First-principles data

Crystal  Symmetry  Case  Theory  Remark  Result  lab value
(110)-oriented rock salt RbH surface  -  10.5 Å thick film  r2SCAN+rVV10  -  computed band gap 2.69 eV  bulk RbH (Fm-3m): band gap = 4.91 eV (powder, optical transmission)
Sb2SeTe2  #166  sheet, 3-layer slab  HSEsol  doubtful  ionization energy 4.86 eV  -
Sc3AlIn2N6  C2/m  -  GGA-PBEsol  -  formation energy -1.12 eV/atom  -
ordered In0.25Al0.625Ga0.125As  #44  -  SCAN  doubtful: it includes the strain energy of another functional's geometry  formation energy -0.49 eV/atom  -
InAlO3  #155  -  GGA-PBEsol  -  shear modulus (Hill average) 90.11 GPa; Young's modulus (Hill average) 235.2 GPa; elastic constant C11 355.2 GPa; elastic constant C12 169.8 GPa; elastic constant C13 121.2 GPa; elastic constant C33 293.7 GPa  -
TaWMo2S8  #25  neutral molybdenum-on-sulfur antisite (MoS) (next to 2 Mo and 1 W), supercell size: 24 atoms, reference: pure elements  r2SCAN meta-GGA  doubtful: it includes the strain energy of another functional's geometry  formation energy 4.17 eV  -
(111)-oriented Cu2O surface  #224  9.8 Å thick film  PET-OMat-S+D3(BJ) (machine-learned potential)  -  surface energy 1.20 J/m2  -
ordered Zn0.5Cd0.5SnO3  #146  -  MACE-MPA-0 (machine-learned potential)  -  bulk modulus 129 GPa  -
Hf2ZrSnO8  #121  -  MACE-MPA-0 (machine-learned potential)  -  formation energy -3.13 eV/atom  -
Ba6Sr6Pb4SO3  #42  -  GGA-PBE  -  mean distance from S to its 6 nearest neighbours 2.927 Å  -
1T-HfS2  -  -  MS2  doubtful: it includes the strain energy of another functional's geometry  formation energy -1.67 eV/atom  -
(11-20)-oriented TiSiC2 surface  #156  9.7 Å thick film  HSE06 hybrid DFT  -  computed band gap 1.74 eV  -
Ti6GaBSb  #174  -  GGA-PBE  -  density of states within about 0.4 eV of the Fermi level 0.780 states/eV per atom  -
HfMoP  P-62m  (10-10) surface, 6.0 Å film  GGA-PBEsol  doubtful: the k-mesh, or the interpolation on it, may be too coarse  density of states within about 0.2 eV of the Fermi level 0.632 states/eV per atom  -
BGaAlSb3  P3m1  (11-20) surface, 4.1 Å film  GGA-PBEsol  -  mean distance to the nearest neighbour 2.407 Å; distance between the film's outermost nuclei 2.958 Å; shortest distance between two atoms 2.184 Å  -
In6P5As  #8  -  PET-MAD-S 1.6 (machine-learned potential)  -  bulk modulus 63 GPa  -
Hf2TiNb2C2N3  Imm2  -  r2SCAN+rVV10  doubtful: it includes the strain energy of another functional's geometry  formation energy -1.40 eV/atom  -
Co3NiSi8  Pm-3m  Zn substituting for Si, 1 in 16  r2SCAN meta-GGA  -  density of states within about 0.4 eV of the Fermi level 0.334 states/eV per atom  -
(110)-oriented LiCuH2 surface  #122  4.5 Å thick film  GGA-PBE  -  distance between the film's outermost nuclei 3.536 Å; shortest distance between two atoms 1.594 Å  -
Bi2InSbTe6  #8  -  PBE+D3(BJ)  -  density 7.276 g/cm³; mean distance to the nearest neighbour 3.012 Å; lattice constant a 20.15 Å; lattice constant b 4.336 Å; lattice constant c 7.479 Å; β of the conventional cell 97.15 °  -
ordered In0.5Al0.5Sb  #115  gallium-for-aluminum substitution (GaAl), -2.25% biaxial strain in the (001) plane, 1/8 doping  MACE-MPA-0+D3(BJ) (machine-learned potential)  -  substitution energy -0.05 eV  -
FeBr2  -  copper-for-iron substitution (CuFe) in a sheet, doped with 8.33% copper  GGA-PBEsol  -  height between the outermost atoms 3.007 Å; mean distance from the doped site to its 6 nearest neighbours 2.588 Å; change in area per atom 0.622 %  -
(11-20)-oriented wurtzite CdSe surface  -  4.3 Å thick film  PET-MAD-S 1.6+D3(BJ) (machine-learned potential)  -  surface energy 0.40 J/m2  -
ordered Sc0.25In0.75N  #221  -  GGA-PBEsol  doubtful: it includes the strain energy of another functional's geometry  energy of mixing from ScN and InN in the Fm-3m structure 57.93 meV/atom  -